{"formula": "ordered Sc0.5In0.5N", "sg": "R-3m", "case": "ε = -4.5% along [0001], all other strain components zero", "xc": "MACE-MPA-0 (machine-learned potential)", "remark": "without LO-TO splitting", "maximum zone-center phonon frequency (no LO-TO splitting) [1/cm]": 532}
{"formula": "Li2SbNbO6", "sg": "P4/mmm", "xc": "PBEsol", "remark": "without LO-TO splitting", "maximum zone-center phonon frequency (no LO-TO splitting) [1/cm]": 890}
{"formula": "HfTaN2", "sg": "P-6m2", "case": "pressure: 8 GPa", "xc": "PBEsol", "remark": "without LO-TO splitting", "maximum zone-center phonon frequency (no LO-TO splitting) [1/cm]": 692}
{"formula": "RbLaS2", "sg": "R-3m", "case": "(0001) biaxial strain, ε = +1%", "xc": "WC", "remark": "without LO-TO splitting", "maximum zone-center phonon frequency (no LO-TO splitting) [1/cm]": 239}
{"formula": "Al2AsNO8", "sg": "P222", "xc": "SevenNet-0+D3(BJ) (machine-learned potential)", "remark": "without LO-TO splitting", "maximum zone-center phonon frequency (no LO-TO splitting) [1/cm]": 969}
{"formula": "ordered In0.5Ga0.5N", "sg": "P3m1", "case": "(0001) biaxial strain, ε = -1%", "xc": "PET-OMat-S (machine-learned potential)", "remark": "without LO-TO splitting", "maximum zone-center phonon frequency (no LO-TO splitting) [1/cm]": 631}
{"formula": "ordered Ge0.25Si0.75", "sg": "P3m1", "case": "(10-10) biaxial strain, ε = +1%", "measured": "Ge0.25Si0.75 (diamond-type random alloy, Fd-3m): highest zone-centre phonon 502 cm⁻¹ (film, 300 K, Raman scattering)", "xc": "Tersoff (force field)", "remark": "without LO-TO splitting", "maximum zone-center phonon frequency (no LO-TO splitting) [1/cm]": 511}
{"formula": "InGaZnO4", "sg": "R3m", "case": "-2.4% biaxial strain in the (0001) plane", "xc": "SevenNet-l3i5 (machine-learned potential)", "remark": "without LO-TO splitting", "maximum zone-center phonon frequency (no LO-TO splitting) [1/cm]": 604}